When Ca3La3Cr2N7 (R3) is calculated with r2SCAN meta-GGA, the heat of formation is -1.22 eV per atom.
When Hg3Au2S4 (Ccce, #68) is calculated with r2SCAN+rVV10, the heat of formation is -0.14 eV per atom.
We ran r2SCAN+rVV10 on NiSc7Br12 (R-3, #148) and found that its heat of formation is -1.70 eV per atom.
When RhBi2 (Pa-3) is calculated with r2SCAN meta-GGA, the heat of formation is -0.11 eV per atom.
When Cs5Au2Bi (C2/m, #12) is calculated with GGA-PBE, the heat of formation is -0.32 eV per atom.
We ran r2SCAN meta-GGA on Rb2CdF4 (I4/mmm, #139) and found that its heat of formation is -2.76 eV per atom.
Measurements on NaBF4 (Cmcm) find a formation enthalpy of -1845 kJ/mol (298 K, Kubaschewski's thermochemical tables). When NaBF4 (F-43m, #216) is calculated with GGA-PBE, the heat of formation is -2.83 eV per atom.
When Na2PtS2 (Cmc21) is calculated with r2SCANh, the heat of formation is -1.07 eV per atom.
When LiNiF4 (P2) is calculated with r2SCAN+U, the heat of formation is -2.28 eV per atom.
We ran r2SCAN+rVV10 on double perovskite Ba2AgIO6 and found that its heat of formation is -1.73 eV per atom.
When Li2Cr2O7 (P-31m, #162) is calculated with r2SCAN meta-GGA, the heat of formation is -1.97 eV per atom.
When RbAgPSe3 (C2/m, #12) is calculated with r2SCAN+rVV10, the heat of formation is -0.56 eV per atom.
Measurements on UB4 (P4/mbm) find a formation enthalpy of -245.6 kJ/mol (298 K). We ran r2SCAN meta-GGA on UB4 (P4/mbm, #127) and found that its heat of formation is -0.56 eV per atom.
When PaIrSn (F-43m, #216) is calculated with r2SCAN meta-GGA, the heat of formation is -0.76 eV per atom.
We ran r2SCAN meta-GGA on NiMnSbO6 (Cmmm, #65) and found that its heat of formation is -1.53 eV per atom.
We ran r2SCAN meta-GGA on K3RuO5 (P63mc, #186) and found that its heat of formation is -1.33 eV per atom.
When MgAu2Sn3Bi3 (R3m, #160) is calculated with r2SCAN meta-GGA, the heat of formation is -0.11 eV per atom.
We ran r2SCAN meta-GGA on Na2BaWO5 (Ama2, #40) and found that its heat of formation is -2.46 eV per atom.
When MgNi4ZnP2 (Pm, #6) is calculated with r2SCAN meta-GGA, the heat of formation is -0.38 eV per atom.
When cubic SrCuO3 is calculated with r2SCAN meta-GGA, the heat of formation is -1.53 eV per atom.
When RbPaS3 (Pm-3m, #221) is calculated with r2SCAN meta-GGA, the heat of formation is -1.82 eV per atom.
We ran HSE06 hybrid DFT on double perovskite Sr2MnTeO6 (P21/c, #14) and found that its heat of formation is -2.18 eV per atom.
When Sr2InRuO6 (P21/c) is calculated with r2SCAN meta-GGA, the heat of formation is -2.22 eV per atom.
When Cs2NaIrH6 (Fm-3m, #225) is calculated with GGA-PBE, the heat of formation is -0.29 eV per atom.
We ran r2SCAN meta-GGA on Sc2BeSi3 (P6/mmm, #191) and found that its heat of formation is -0.58 eV per atom.
We ran r2SCAN meta-GGA on La2AuTl (P4/mmm, #123) and found that its heat of formation is -0.68 eV per atom.
We ran r2SCAN meta-GGA on SrCdSnO4 (P21/c, #14) and found that its heat of formation is -2.08 eV per atom.
When Hf4Os2Ir5Si6 (I4/mmm, #139) is calculated with r2SCAN meta-GGA, the heat of formation is -0.95 eV per atom.
When GdNiSi (P-6m2, #187) is calculated with GGA-PBE, the heat of formation is -0.76 eV per atom.
We ran HSE06 hybrid DFT on NaBa4CuO4(CO3)2 (I-42m, #121) and found that its heat of formation is -2.15 eV per atom.
We ran r2SCAN+D3 on CuAuI2 (I-42d, #122) and found that its heat of formation is 0.00 eV per atom.
We ran r2SCAN meta-GGA on Cs3TaS4 (I-43m, #217) and found that its heat of formation is -1.48 eV per atom.